the RPA on formation and cohesion (on PBEsol's orbitals) gives barium dititanate (space group C2) (remark: from hcp Ti) a formation energy in the random phase approximation of -3.28 eV/atom.
the RPA on formation and cohesion (on r2SCAN's orbitals) predicts that tetragonal potassium azide has a formation energy in the random phase approximation of -0.02 eV/atom. In experiments on KN3 (I4/mcm), the formation enthalpy is -0.33 kcal/mol.
the RPA on formation and cohesion (on PBEsol's orbitals) gives Al2ScLa (space group P4/mmm) a formation energy in the random phase approximation of -0.41 eV/atom.
the RPA on formation and cohesion (on PBEsol's orbitals) predicts that AlNi6Nb (space group P4/mmm) has a formation energy in the random phase approximation of -0.35 eV/atom.
the RPA on formation and cohesion (on PBEsol's orbitals) gives TiRuP (space group P-62m) (remark: from hcp Ti) a formation energy in the random phase approximation of -1.03 eV/atom.
the RPA on formation and cohesion (on PBEsol's orbitals) gives scheelite-type barium molybdate (space group I41/a) a formation energy in the random phase approximation of -2.62 eV/atom and a RPA atomization energy per atom of 5.58 eV/atom. In experiments on it, the formation enthalpy is -373.8 kcal/mol (298 K).
the RPA on formation and cohesion (on PBEsol's orbitals) predicts that purple plague (AuAl2) has a formation energy in the random phase approximation of -0.45 eV/atom and a RPA atomization energy per atom of 3.66 eV/atom. When it is measured, the formation enthalpy is -30.2 kcal/mol (298 K).
the RPA on formation and cohesion (on PBE's orbitals) gives ordered Zr0.5Ti0.5N (space group R-3m) a formation energy in the random phase approximation of -1.75 eV/atom and a RPA atomization energy per atom of 6.73 eV/atom.
the RPA on formation and cohesion (on PBE's orbitals) predicts that B2 RuTi has a formation energy in the random phase approximation of -0.77 eV/atom and a RPA atomization energy per atom of 6.25 eV/atom. When RuTi (Pm-3m) is measured, the formation enthalpy is -154 kJ/mol, or -0.7981 eV/atom (calorimetry).
the RPA on formation and cohesion (on PBEsol's orbitals) gives NiZrB4 (space group Cmmm) (remark: from hcp Zr) a formation energy in the random phase approximation of -0.58 eV/atom.
the RPA on formation and cohesion (on PBEsol's orbitals) gives CrCs2SiN4 (space group F-43m) a formation energy in the random phase approximation of -0.54 eV/atom and a RPA atomization energy per atom of 4.12 eV/atom.
the RPA on formation and cohesion (on PBEsol's orbitals) predicts that Rh2KAs2 (space group I4/mmm) (remark: from grey As) has a formation energy in the random phase approximation of -0.58 eV/atom.
the RPA on formation and cohesion (on PBEsol's orbitals) predicts that NiLi2Ge (space group F-43m) has a formation energy in the random phase approximation of -0.35 eV/atom.
the RPA on formation and cohesion (on PBEsol's orbitals) gives KSi2N3 (space group Cmc21) a formation energy in the random phase approximation of -1.01 eV/atom and a RPA atomization energy per atom of 5.00 eV/atom.
the RPA on formation and cohesion (on PBEsol's orbitals) gives Ca2AsF (space group Pmmn) (remark: from grey As) a formation energy in the random phase approximation of -2.30 eV/atom.
the RPA on formation and cohesion (on PBEsol's orbitals) predicts that SnS4 (space group P1) (remark: from white Sn) has a formation energy in the random phase approximation of -0.28 eV/atom.
the RPA on formation and cohesion (on PBEsol's orbitals) gives BiSrLi (space group P63/mmc) a formation energy in the random phase approximation of -0.96 eV/atom and a RPA atomization energy per atom of 2.79 eV/atom.
the RPA on formation and cohesion (on PBEsol's orbitals) gives Ga2Zn2La (space group I4/mmm) a formation energy in the random phase approximation of -0.56 eV/atom.
the RPA on formation and cohesion (on PBEsol's orbitals) predicts that GaAgPd2 (space group P4/mmm) has a formation energy in the random phase approximation of -0.49 eV/atom and a RPA atomization energy per atom of 3.59 eV/atom.
the RPA on formation and cohesion (on PBEsol's orbitals) gives In4Sr (space group I4/mmm) (remark: from fcc In) a formation energy in the random phase approximation of -0.30 eV/atom.
the RPA on formation and cohesion (on PBEsol's orbitals) predicts that SrLiN (space group P42/mmc) has a formation energy in the random phase approximation of -0.56 eV/atom and a RPA atomization energy per atom of 3.16 eV/atom.
the RPA on formation and cohesion (on PBEsol's orbitals) predicts that cubic BaSnO3 (space group Pm-3m) (remark: from white Sn) has a formation energy in the random phase approximation of -2.47 eV/atom.
the RPA on formation and cohesion (on PBEsol's orbitals) predicts that Pd2Li9 (space group C2/m) has a formation energy in the random phase approximation of -0.19 eV/atom and a RPA atomization energy per atom of 2.03 eV/atom.
the RPA on formation and cohesion (on PBEsol's orbitals) gives Co2CaSi2 (space group I4/mmm) (remark: from ferromagnetic hcp Co) a formation energy in the random phase approximation of -0.52 eV/atom.
the RPA on formation and cohesion (on PBEsol's orbitals) gives YNi4Ga (space group Cmmm) a formation energy in the random phase approximation of -0.50 eV/atom.
the RPA on formation and cohesion (on PBEsol's orbitals) gives Sc2YLaO6 (space group Pmc21) a formation energy in the random phase approximation of -3.79 eV/atom.
the RPA on formation and cohesion (on PBEsol's orbitals) gives ordered CuSe0.5S1.5 (space group Pm) a formation energy in the random phase approximation of -0.14 eV/atom and a RPA atomization energy per atom of 2.94 eV/atom.
the RPA on formation and cohesion (on PBEsol's orbitals) predicts that AlSc2Si2 (space group Immm) has a formation energy in the random phase approximation of -0.68 eV/atom and a RPA atomization energy per atom of 4.51 eV/atom.
the RPA on formation and cohesion (on PBEsol's orbitals) gives SnPt2Sc2 (space group P3m1) (remark: from white Sn) a formation energy in the random phase approximation of -1.14 eV/atom.
the RPA on formation and cohesion (on PBEsol's orbitals) gives cubic perovskite cesium calcium chloride a formation energy in the random phase approximation of -2.59 eV/atom and a RPA atomization energy per atom of 3.65 eV/atom.
the RPA on formation and cohesion (on PBEsol's orbitals) gives barium thioaluminate (space group P4/nbm) a formation energy in the random phase approximation of -1.76 eV/atom and a RPA atomization energy per atom of 4.46 eV/atom.
the RPA on formation and cohesion (on PBEsol's orbitals) predicts that scandium aluminate perovskite has a formation energy in the random phase approximation of -3.55 eV/atom and a RPA atomization energy per atom of 6.36 eV/atom.